- scheelite-type CaMoO4 (I41/a, tetragonal), -1% isotropic strain within the (001) plane: r²SCAN atomic volume 13 Å³ per atom [experiment: unstrained CaMoO4 (I41/a): volume = 12.99 Å³/atom (298 K, diffraction)]